* tetragonal ZnCdTe2 (I-42d, #122), H at an interstitial site: r2SCAN+rVV10 binding energy of a single interstitial H atom -1.93 eV, excess volume of the cell with one added H atom over the pristine cell 16.6 Å3, net cell magnetic moment change ΔM for one added H atom 1 μB
* orthorhombic Li2SiO3 (Cmc2_1, #36), neutral O monovacancy, O-rich: r²SCAN formation enthalpy 6.11 eV
* triclinic Cr12HgBa17S36 (1 0 -1) surface (P1, #1): r²SCAN (remark: may be polar) specific surface energy 0.62 J/m^2
* h-GaTe: HSE06 calculated smallest direct gap 1.26 eV, calculated band-gap energy (incl. SOC) 0.62 eV [lab value: GaTe (P63/mmc): smallest direct gap = 1.45 eV (film, optical transmission)]
* Lu4BiP3 (I4/mmm): r2SCAN+rVV10 ΔE_f -1.47 eV per atom
* KGdMo2O8 (P-1): r²SCAN ρ 4.95 g/cm3, energy relative to competing phases -36 meV per atom, cohesive energy of the solid 5.85 eV per atom
* AgInSnSe4 (I-4): r2SCAN+rVV10 ΔE_f -0.47 eV per atom
* monoclinic GaInBr4 (P2/c, #13): HSE06 calculated E_gap 3.74 eV